Ba8Sr23NiO32 [Pmmm]
functional: r²SCAN
mass per unit volume: 5.27 g/cc
energy relative to competing phases: 82 meV per atom
energy of cohesion: 5.18 eV atom⁻¹

monoclinic LiErO2 [P21/c, #14]
functional: HSE06
remark: 4f levels left out
calculated bandgap energy: 5.81 eV

Hg2SnSe4 [I-4]
functional: an optimally tuned hybrid (PBE-based)
tuned short-range exact-exchange mixing parameter: 25.5 %
second central moment of the Wannier function used in the tuning procedure: 3.89 Å²

triclinic Sr3Ca4Co4Ge(PO4)8 [P1, #1]
functional: r2SCAN+U
G-modulus: 36 GPa
E: 93 GPa

rhombohedral ScAl2CON [R-3m, #166]
functional: r²SCAN
mass per unit volume: 3.51 g/cc
energy relative to competing phases: 24 meV per atom
energy of cohesion: 6.22 eV atom⁻¹

monoclinic Pr15BiI16O80 [C2, #5]
functional: HSE06
remark: 4f levels left out
calculated bandgap energy: 3.18 eV

ThGeTe4 [Cmc21]
functional: r2SCAN+rVV10
E_exf: 22.33 meV Å⁻²

C54 TiGe2 [Fddd]
functional: LDA
formation energy from the elements: -0.52 eV atom⁻¹

thortveitite-type Sc2Ge2O7 [C2/m], interstitial B
functional: r²SCAN
remark: with the framework broken
interstitial boron binding energy: -1.69 eV

monoclinic LaCu4AlH [Pm, #6], no spin
functional: r²SCAN
calculated bandgap energy: 0.00 eV

cubic MoSI(210) slab [F-43m, #216]
functional: r²SCAN
surface energy: 0.44 J/m^2

cubic Th3Sn [Pm-3m, #221]
functional: r²SCAN
total magnetic moment per atom: 0.00 μB/atom

Mo15Se19 [R-3c]
functional: r²SCAN
total magnetic moment per atom: 0.00 μB/atom

CuPt-ordered GaAlAs2 [R3m]
functional: a fit to the RPA's screening (on r2SCAN's bands)
range-separation parameter μ: 1.19 Å⁻¹

hexagonal IrAl3(11-20) slab [P63/mmc, #194]
functional: PET-MAD, on structures that it relaxed and DFT didn't
remark: on (11−20), with the saddle 0.33 eV below the gas
CO dissociation barrier starting from the gas-phase molecule, with energies and relaxed structures from a machine-learned interatomic potential: 0.00 eV

triclinic Cu8Zn7Mo12O48 [P1, #1]
functional: r²SCAN
mass per unit volume: 5.06 g/cc
energy relative to competing phases: 10 meV per atom
energy of cohesion: 5.03 eV atom⁻¹
Fermi-level density of states: 0.14 per eV per atom

Nb2PdSn [Immm]
functional: r2SCAN+rVV10
mass per unit volume: 9.76 g/cc
energy relative to competing phases: 12 meV per atom
energy of cohesion: 5.71 eV atom⁻¹
Fermi-level density of states: 0.72 per eV per atom

γ-GaSe [R3m]
functional: r2SCAN+rVV10
K_0: 32 GPa
observed: GaSe (P-6m2): bulk modulus = 28.6 GPa (the Reuss average, which is a lower bound, from measured elastic constants)

cubic Mg6VO8 [Fm-3m, #225]
functional: r2SCAN+U
K_0: 150 GPa

monoclinic Na4HgO3 [C2/c, #15]
functional: HSE06
calculated lowest direct bandgap: 2.66 eV
calculated E_g (with SOC): 2.66 eV
mass per unit volume: 4.40 g/cc
energy relative to competing phases: 39 meV per atom

Pd8In2S [P4/mmm], (001) surface
functional: r²SCAN
work function φ: 5.35 eV

inverse trirutile Cr2WO6 [P42/mnm, #136]
functional: HSE06
calculated bandgap energy: 2.80 eV

monoclinic Dy2O3, H_i
functional: derived from the study of a defect (r2SCAN, against HSE06's band edges), and from the study of self-trapping (r2SCAN, with the carrier's self-interaction removed)
hole-to-proton replacement energy: -1.06 eV

β-GaS [P63/mmc, #194]
functional: QSGW with the vertex
bandgap E_g (QSGW + vertex): 2.96 eV
vertex-corrected QSGW direct band gap: 3.19 eV
observed: band gap = 2.5 eV, smallest direct gap = 3.05 eV